Simulation summary

We ran SCAN0 on TiO2(B) (C2/m) and found that its calculated VBM–CBM gap is 5.45 eV. Experimentally, it has a band gap of 3.0 eV (TiO2 (B), n-type).
We ran PET-MAD-S 1.6 (machine-learned potential) on Nb3Mo5 (Cmmm) and found that its min. optical phonon freq. at Γ (imag. as negative) is 136.3 1/cm.
We ran HSE06+D3(BJ) on Hf2TeSe5 (Pm) and found that its volume is 23.4 Å3/atom.
We ran PET-OMAD-S (machine-learned potential) on MgRhCuGa (F-43m) and found that its VRH shear modulus G is 25.25 GPa, its Young's modulus (Voigt–Reuss–Hill average) is 71.16 GPa, its single-crystal elastic constant C11 is 132.0 GPa, its single-crystal elastic constant C12 is 129.2 GPa, its single-crystal elastic constant C44 is 77.53 GPa and its Poisson's ratio ν_H in the Hill approximation is 0.409.
When BaRuAs (P4/nmm) (+1% biaxial strain in the (001) plane) is calculated with DFT (PBEsol), the volume is 27.9 Å3/atom.
We ran TM on Ba2ZrPbO6 (Fm-3m) and found that its volume is 15.3 Å3/atom.
We ran HISS on VTiSiC3 (P3m1) (at 6 GPa) (remark: without LO-TO splitting) and found that its highest optical phonon frequency at Γ is 863 1/cm.
When cesium hexafluoroiodate(V) (R-3) (+1% biaxial strain in the (10-10) plane) is calculated with vdW-DF3-opt2, the strain energy E_s is 0.186 meV atom⁻¹ and the mean in-plane normal stress in the tension-positive convention is 0.345 GPa.
We ran DFT (r2SCAN) on low quartz (silicon(IV) oxide) and found that its volume is 12.6 Å3/atom. Measurements on SiO2 (P3221) find a volume of 12.56 Å³/atom (298 K, diffraction).
When HfTaB4 (Pmmm) is calculated with hybrid DFT (HSE06), the calculated VBM–CBM gap is 0.00 eV.
When Ba2RuInO6 (Fm-3m) is calculated with TASK (remark: not the ground state), the CBM effective mass is 1.80 m_e.
We ran HSE06+D3 on boron(III) chloride (P63/m) (at 4 GPa) and found that its calculated VBM–CBM gap is 5.61 eV.
We ran vdW-DF3-opt1 on HfZr3Cu2 (P4mm) (on the lattice of HfZr3Au2) and found that its average DOS within approximately ±0.2 eV of the Fermi level is 0.669 states/eV per atom.
When titanium trisulphide (Cmcm) (+1.5% biaxial strain in the (010) plane) is calculated with r2SCAN+D3(BJ) (remark: without LO-TO splitting), the highest optical phonon frequency at Γ is 572 1/cm. When unstrained TiS3 (P21/m) is measured, the highest zone-centre phonon is 562 cm⁻¹ (298 K, Ag mode, Raman).
We ran hybrid DFT (HSE06) on Mn2CuGe (P4/mmm) (remark: doubtful: it relaxed to a cell whose proportions differ from the given one's by over 8%) and found that its E_form is -0.10 eV/atom.
We ran LDA (VWN) on V2Se (P4/nmm) (on the lattice of V2Te) and found that its average DOS within approximately ±0.2 eV of the Fermi level is 0.886 states/eV per atom.
When MoRh2Zn (I4/mmm) (on the lattice of TaRh2Zn) is calculated with DFT (r2SCAN), the ⟨d_NN⟩ is 2.681 Å and the avg. NN distance at the Mo site (12 neighbors) is 2.752 Å.
We ran r2SCANh on YScN2 (Pmmn) (+1.5% biaxial strain in the (001) plane, other dimensions held) and found that its calculated direct band gap is 1.088 eV.
We ran DFT (LDA) on Ga2At3 (I41/amd) (+0.75% biaxial strain in the (110) plane) (remark: doubtful) and found that its average DOS within approximately ±0.2 eV of the Fermi level is 0.143 states/eV per atom.
We ran DFT (r2SCAN) on B3As2Sb (I-4m2) (at 5 GPa) and found that its volume is 14.6 Å3/atom.
When GaAlB2N4 (R3m) (+0.5% biaxial strain in the (0001) plane) is calculated with HLE17, the calculated VBM–CBM gap is 3.84 eV.
When indium(II) sulfide (Pnnm) is calculated with RS-DDH, the calculated direct band gap is 2.491 eV. In the lab, it shows a smallest direct gap of 2.58 eV (orthorhombic, single crystal, 10 K, optical absorption).
We ran CHGNet 0.3.0 (machine-learned potential) on magnetite (triiron tetraoxide) (at 5 GPa) (remark: without LO-TO splitting) and found that its highest optical phonon frequency at Γ is 503 1/cm. Experimentally, Fe3O4 (magnetite (inverse spinel), Fd-3m) at ambient pressure has a highest zone-centre phonon of 667 cm⁻¹ (micro-Raman).
We ran mTASK on Na2TiSe3 (Imm2) and found that its calculated VBM–CBM gap is 2.49 eV.